DFT results

OFR2 predicts that RhPt in P4/mmm has a mean atomic volume of 14.3 Å3/atom.
When HgS (F-43m) is measured, the volume is 25.05 Å³/atom (diffraction). r2SCAN predicts that HgS in P63mc has a mean atomic volume of 26.1 Å3/atom.
rev-vdW-DF2 gives BaSrI4 in R-3m a mean atomic volume of 45.5 Å3/atom.
r2SCAN predicts that MgHgO2 in Pmmn has a mean atomic volume of 12.4 Å3/atom.